First-principles data

Compound & Symmetry & Functional & Single-crystal elastic constant C12 [GPa] & Single-crystal elastic constant C44 [GPa] & Highest spin magnetic moment among all atomic sites [Bohr magnetons] & Poisson's ratio ν$_{H}$ in the Hill approximation & Speed of sound (longitudinal, polycrystalline) [km/s] & Polycrystalline transverse sound velocity [km/s] & experimental value \\
\hline
nickel (Ni) & #225 & DFT-PBEsol & 183.1 & 145.8 & 0.644 & 0.299 & 6.228 & 3.332 & C12 = 147.3 GPa (single crystal, 293 K, adiabatic), C44 = 123.5 GPa (10 MHz pulse-echo), ordered moment = 0.62 μB (for Ni, neutron scattering), Poisson's ratio = 0.31 (fcc), longitudinal speed of sound = 5630 m/s (from measured elastic properties), transverse speed of sound = 3.13 km/s (polycrystal) \\
bcc Fe & Im-3m & DFT-PBE & 150.5 & 106.0 & 2.208 & 0.304 & 6.176 & 3.278 & C12 = 141 GPa (α, bcc, single crystal, 298 K), C44 = 116 GPa (bcc, 250 K), ordered moment = 2.22 μB (bcc, for Fe, polarised neutron diffraction), Poisson's ratio = 0.3 (polycrystalline average), longitudinal speed of sound = 5950 m/s, or 5.95 km/s (polycrystal, electrolytic), transverse speed of sound = 3240 m/s (293 K) \\